trigonal BaVAsO6(11-20) (P312) (7.5 Å film) was studied in PBEsol, where its ionization potential equals 7.08 eV.

Within r²SCAN, the (010) surface of Cu2ZnSiS3Te (Cm) (3.8 Å film) is found to have an ionization potential of 5.66 eV.

monoclinic Zn2SiF8(100) (C2/m) (8.7 Å film) was studied in HISS, where its ionization potential equals 10.77 eV.

Within r2SCAN+D4, tetragonal Mg2CdZn2Se5(100) (I-4m2) (8.2 Å film) is found to have an ionization potential of 6.02 eV.

Within HISS, a two-dimensional crystal of monoclinic Hf2TiSe4Te2 (C2/m) (2 layers) is found to have an ionization potential of 5.27 eV.

orthorhombic ordered In0.5Al0.5S(010) (Ima2) (13.5 Å film) was studied in r²SCAN, where its ionization potential equals 5.14 eV.

Within rVV10, a two-dimensional crystal of rhombohedral germanium selenide (R-3m) (3 layers) (remark: doubtful) is found to have an ionization potential of 4.29 eV. When GeSe (orthorhombic layered, Pnma) is measured, the ionisation energy is 5.48 eV (XPS).

triclinic RbCdGeAs2(001) (P-1) (12.2 Å film) was studied in HISS, where its ionization potential equals 4.63 eV.

Within HSE06, a (11-20) thin film of silver indium selenide (about 9 Å thick (on the ordered crystal's own axes), with Te for the outermost Se) is found to have an ionization potential of 5.81 eV.

Within MS0, the (11-20) surface of RbNbCl6 (R-3) (4.7 Å film) is found to have an ionization potential of 7.80 eV.

cubic Cs2AgIrCl6(110) (Fm-3m) (14.2 Å film) was studied in r²SCAN, where its ionization potential equals 5.68 eV.

Within r²SCAN, a two-dimensional crystal of trigonal cobalt(II) fluorosulfate (P-3) (2 layers) is found to have an ionization potential of 6.44 eV.